First-principles data

With r2SCAN+rVV10, we obtain for W4S3Se5 (Cm) (Cm order with 55% unlike pairs) a calculated energy band gap of 1.07 eV.
Calculations on manganese phosphorus trisulfide (MnPS3) (#12) (biaxial ε∥ = +1%, (001) plane) with DFT-r2SCAN yield a magnetic moment per atom of 0.00 μB/atom.
In experiments on VH (phase not stated), the density is 5.4 g/cm³. Calculations on rocksalt vanadium monohydride with DFT-PBEsol yield a density ρ of 5.819 g/cc, an average nearest-neighbour interatomic distance of 1.950 angstrom, a unit-cell edge length a of 3.900 angstrom and a mean H-site bond distance (CN = 6) of 1.950 angstrom.
Measurements on Mn3Si (Fm-3m) find a volume of 11.71 Å³/atom (diffraction). With PW91, we obtain for Mn3Si (Pm-3m) a volume per atom of 11.6 Å³ per atom.
With SevenNet-0 (machine-learned potential), we obtain for CuNiRh (#107) a bulk modulus of 222 GPa.
Calculations on Bi7Sb (#160) (uniaxial [0001] strain of -2%) with DFT-PBE yield a volume per atom of 36.0 Å³ per atom.
With DFT-PBE, we obtain for SiGe (P63/mmc) (remark: doubtful) a density of states N(E) averaged over approximately EF ± 0.2 eV of 0.353 states/eV per atom.
With DFT-PBE, we obtain for SiNbTa2O8 (#115) a density ρ of 7.952 g/cc, an average nearest-neighbour interatomic distance of 1.983 angstrom, a unit-cell edge length a of 3.500 angstrom, a c lattice constant of 10.41 angstrom and a mean Nb-site bond distance (CN = 4) of 2.005 angstrom.